According to GGA-PBE, 4H-ZnS (space group P63mc) has a volume of 20 Å³/atom. In the lab, it shows a volume of 19.81 Å³/atom (4-layer polytype, diffraction).
According to PET-OMat-S (machine-learned potential), TiO2 (titanium dioxide) (space group P6222) has a volume of 20 Å³/atom. Measurements on TiO2 (P42/mnm) find a volume of 10.38 Å³/atom (diffraction).
At the PET-MAD-S 1.6 (machine-learned potential) level, WSe3 (tungsten triselenide) (space group Pm-3m) shows a volume of 29 Å³/atom.
According to GGA-PBEsol, Zr3HfO8 (space group P-42m) (-1% biaxial strain parallel to (110)) has a volume of 11 Å³/atom.
According to r²SCAN, Co (cobalt) (space group Fm-3m) has a volume of 11 Å³/atom. In the lab, Co (Fm-3m) shows a volume of 11.13 Å³/atom (diffraction).
According to GFN1-xTB (tight binding), NiSi2 (space group Fm-3m) has a volume of 15 Å³/atom. In the lab, it shows a volume of 13.17 Å³/atom (diffraction).
According to MACE-MPA-0 (machine-learned potential), polar corundum FeGaO3 (remark: not the ground state) has a volume of 10 Å³/atom.
According to PBE+D3(BJ), WSSe (space group P-3m1) has a volume of 19 Å³/atom.
At the PET-OMat-S (machine-learned potential) level, GaTl2InSe4 (space group P2/m) shows a volume of 27 Å³/atom.
At the PET-OMAD-S (machine-learned potential) level, SiC (space group Cm) (remark: doubtful: it relaxed to a cell whose proportions differ from the given one's by over 8%) shows a volume of 11 Å³/atom. Measurements on SiC (R3m) find a volume of 10.36 Å³/atom (diffraction).
According to r2SCAN+D4, MgAg (space group R-3m) (-4.5% biaxial strain in the (0001) plane) has a volume of 17 Å³/atom. In the lab, unstrained MgAg (Pm-3m) shows a volume of 18.00 Å³/atom (diffraction).
According to GGA-PBEsol, SnCdSiGeO7 (space group P1) (uniaxial strain ε = -1.2% along [010]) has a volume of 12 Å³/atom.
At the GGA-PBE level, CuScRbN2 (space group P-4m2) shows a volume of 19 Å³/atom.
At the r²SCAN level, Hf2BiKO6 (space group Amm2) shows a volume of 14 Å³/atom.
According to GGA-PBEsol, ZrAl2CaO6 (space group R32) has a volume of 10 Å³/atom.
At the PBE+D4 level, Al3Ga2As5 (space group I-4m2) shows a volume of 23 Å³/atom.